With r²SCAN, we obtain for cesium silver bromide (CsAgBr2) [No. 129] an average volume per atom of 36.1 A^3/atom. When CsAgBr2 (Cmcm) is measured, the volume is 33.86 Å³/atom (diffraction).

With optB88-vdW, we obtain for the Ti-Au compound TiAu5 [No. 189] an average volume per atom of 17.8 A^3/atom.

With r²SCAN, we obtain for potassium barium bismuth antimonide (K2Ba2BiSb) [No. 115] an average volume per atom of 47.8 A^3/atom.

Calculations on barium gold copper arsenide (Ba3Au2Cu2As4) [No. 164] with HSE yield an average volume per atom of 25.6 A^3/atom.

With r²SCAN, we obtain for SnSe2O6 [No. 14] (-2.4% equibiaxial strain in (100)) an average volume per atom of 14.6 A^3/atom.

With B3PW91, we obtain for chalcopyrite ZnSiAs2 (under 2 GPa) an average volume per atom of 21.2 A^3/atom.

Calculations on potassium indium iodide (K3In2I5) [No. 139] with GGA-PBEsol yield an average volume per atom of 41.4 A^3/atom.

With r²SCAN, we obtain for the Nb-Ta-Ru compound NbTaRu4 [No. 38] an average volume per atom of 15.3 A^3/atom.